Calculations on B3 BeTe with HSE06 yield a calculated energy band gap of 2.7 eV. Experiment gives BeTe (F-43m) a band gap of 2.8 eV. Calculations on TaSn2S2Se4 [P3m1] with HSE06 yield a calculated energy band gap of 0.0 eV. With HSE12s+SOC, we obtain for La4Pb3SiO4 [I4mm] a calculated energy band gap of 0.0 eV. Calculations on CaAgSeCl [R-3m] with r2SCAN+D4 yield a calculated energy band gap of 2.1 eV. With TM, we obtain for MgAl2Se4 [I-42m] (+3% biaxial strain in the (001) plane, other dimensions held) a calculated energy band gap of 2.2 eV. With DD-RSH-CAM, we obtain for NaScOsH6 [F-43m] a calculated energy band gap of 4.7 eV. Calculations on ordered SnSe0.75Te0.25 [R-3m] with HISS yield a calculated energy band gap of 0.0 eV. With DD-PBE0, we obtain for ordered Sc0.25Ga0.25Al0.5N [P-42m] (+0.5% biaxial strain in the (001) plane) a calculated energy band gap of 4.3 eV. With DD-r2SCANH, we obtain for ordered Cd0.25Mg0.75O [Cmmm] a calculated energy band gap of 5.2 eV. With HSE06, we obtain for PbSn4SeTe4 [I4mm] (+3% biaxial strain in the (100) plane, other dimensions held) a calculated energy band gap of 0.5 eV. Calculations on GaS [P6_3/mmc] (started as NiAs type) with HSE06+D3(BJ) yield a calculated energy band gap of 0.0 eV. As measured, GaS (beta polytype, hexagonal, P63/mmc) has a band gap of 2.53 eV (300 K, photomodulated reflectance). Calculations on Pb5HgS6 [P-3m1] with HSE06 yield a calculated energy band gap of 1.0 eV. Calculations on ZnInAlS4 [I-4] (on the lattice of ZnGaAlS4) with r2SCAN yield a calculated energy band gap of 2.9 eV. Calculations on ordered BaAs0.5P3.5 [P1] with evGW0@r2SCAN yield a calculated energy band gap of 1.3 eV. Calculations on Hf3NbPd8 [Immm] with HSE06 yield a calculated energy band gap of 0.0 eV. Calculations on NaSe [Cmce] with HSE06 yield a calculated energy band gap of 1.9 eV. Calculations on MgSe [Cmc2_1] with optB88-vdW yield a calculated energy band gap of 2.9 eV. Experimentally, MgSe (zinc blende, F-43m) has a band gap of 4.05 eV (300 K). With optB86b-vdW, we obtain for Cd3Pt4In [I4/mmm] a calculated energy band gap of 0.0 eV. Calculations on CaLaNiCu [Amm2] with HSE12s yield a calculated energy band gap of 0.0 eV. Calculations on LaZn4 [I4/mmm] with r2SCAN+D4+SOC yield a calculated energy band gap of 0.0 eV. With TASK, we obtain for LuTaO4 [P2/c] (+2.4% uniaxial strain along [010], other dimensions held) a calculated energy band gap of 5.5 eV. With rVV10, we obtain for ordered In0.5Al0.5P0.5As0.5 [Pmm2] (+1% biaxial strain in the (001) plane) a calculated energy band gap of 0.7 eV. Calculations on AlBAsSb [R3m] (at 4 GPa) with TASK yield a calculated energy band gap of 0.0 eV. With AM05, we obtain for ordered CaS0.25Se0.75 [Cmmm] (-3.6% biaxial strain in the (001) plane) a calculated energy band gap of 1.7 eV.